Computed values

When AgInSe2 (I-42d) is measured, the longitudinal speed of sound is 3.3 km/s (by ultrasonic resonance interference, on a polycrystal). When AgInSe2 (chalcopyrite, I-42d) is measured, the Debye temperature is 138 K (single crystal). When AgInSe2 (tetragonal chalcopyrite, I-42d) is measured, the transverse speed of sound is 1.515 km/s (ceramic, ultrasonic resonance interference). CuAu-ordered AgInSe2 was studied in PET-MAD-S 1.6 (machine-learned potential), where its elastic modulus C44 equals 21.30 GPa, its ν_H equals 0.362, its longitudinal sound velocity v_l (polycrystalline) equals 3.454 km/s, its aggregate shear-wave velocity V_S equals 1.605 km/s and its Debye temperature from elastic constants equals 177.4 K. Within GGA-PBEsol, ordered Hg0.5Zn0.5Se [P63mc] is found to have an elastic modulus C44 of 16.94 GPa, a ν_H of 0.347, a longitudinal sound velocity v_l (polycrystalline) of 3.430 km/s, an aggregate shear-wave velocity V_S of 1.661 km/s and a Debye temperature from elastic constants of 188.9 K. ordered AgIn0.5Al0.5O2 [P-3m1] was studied in MACE-MPA-0+D3(BJ) (machine-learned potential), where its elastic modulus C44 equals 20.69 GPa and its ν_H equals 0.344. Rb2HgTe [Fm-3m] was studied in GGA-PBEsol, where its elastic modulus C44 equals 12.32 GPa, its ν_H equals 0.256, its longitudinal sound velocity v_l (polycrystalline) equals 2.243 km/s, its aggregate shear-wave velocity V_S equals 1.285 km/s and its Debye temperature from elastic constants equals 126.3 K.